Calculated properties

CdZn$_4$S$_2$Se$_3$ [No. 160]; r²SCAN; theoretical band gap: 1.8 eV
Cs$_2$IrF$_6$ [No. 225], (111) biaxial strain, ε = +3%; AM05; DOS within ~0.2 eV of E$_F$: 0.919 states/eV per atom; spin polarisation in the vicinity of the Fermi level: -97.90 %; maximum atom-resolved spin moment: 0.699 Bohr magnetons
AgIn$_6$Bi [No. 123]; r²SCAN+SOC; DOS within ~0.2 eV of E$_F$: 0.419 states/eV per atom
TiCoBi [No. 216]; LDA; hole eff. mass (directional harmonic avg.): 0.673 mₑ; G$_H$: 64.31 GPa; modulus of elasticity (Hill average): 168.9 GPa; C$_{11}$: 267.9 GPa; C$_{12}$: 91.77 GPa
CaRhO6Br [P312], -2.4% biaxial strain in the (0001) plane; r²SCAN; E$_{strained}$ − E$_{unstrained}$: 15.69 meV/atom; average in-plane stress (tensile positive): -8.389 GPa
Mn$_2$Fe$_2$Ni$_3$ [No. 44]; GGA-PBEsol (remark: doubtful); total magnetic moment per atom: 0.2 μ_B/atom
MgSbTe$_2$Br [No. 12], at the lattice parameters of MgSbTe$_2$I; GGA-PBEsol; θ$_D$ from the mean sound velocity: 159.3 K
BaTi$_2$O$_5$ [No. 62], (100) biaxial strain, ε = -0.75%; r²SCAN; lattice parameter a: 10.39 angstrom; b-axis lattice constant: 3.895 angstrom; c-axis lattice parameter: 10.85 angstrom; D$_{calc}$: 4.738 g/cm3; average distance from each atom to its closest neighbor: 1.946 angstrom; shortest center-to-vertex distance in the O coordination polyhedron: 1.748 angstrom; vs observed: BaTi2O5 (Pnma): a = 10.238, b = 3.927, c = 10.928 Å (diffraction, on the paper's own axes); unstrained BaTi2O5 (monoclinic, C2): density = 5.2 g/cm³ (single crystal)
CuAs2O4 [P42/mbc], +0.75% biaxial strain in the (110) plane; rev-vdW-DF2 (remark: doubtful); hole eff. mass (directional harmonic avg.): 3.027 mₑ
ZrNbN [No. 129]; rSCAN; cell volume per atom: 14 Å³ per atom
RbLiGeF$_6$ [No. 149]; HSE; theoretical band gap: 8.7 eV
AlGa$_3$Sn$_4$S$_4$ [No. 6], at 3 GPa; rVV10 (remark: doubtful: the cells may differ in a second way, such as a distortion that only some of them made, so their differences needn't come from the stated change); D$_{calc}$: 4.954 g/cm3; average distance from each atom to its closest neighbor: 2.449 angstrom; shortest center-to-vertex distance in the Sn coordination polyhedron: 2.704 angstrom; maximum first-shell Sn–neighbour separation r$_{max}$: 2.754 angstrom; ΔV/V$_0$: -8.850 %
RbK2Cu3P2 [R-3m, rhombohedral], +0.75% [11-20] uniaxial strain; GGA-PBEsol; hole eff. mass (directional harmonic avg.): 0.750 mₑ; E$_{strained}$ − E$_{unstrained}$: 0.127 meV/atom; σ$_{uniaxial}$ (tensile > 0): 0.235 GPa
SrB2PbO6 [R-3], +1.5% biaxial strain in the (0001) plane; r²SCAN; cell volume per atom: 13 Å³ per atom
Ga$_5$Al$_3$PSb$_7$ [No. 25]; LDA; average electron effective mass: 0.13 mₑ
SrCa$_4$Ag$_5$ [No. 123], (001) biaxial strain, ε = +1%; mTASK; DOS within ~0.2 eV of E$_F$: 0.616 states/eV per atom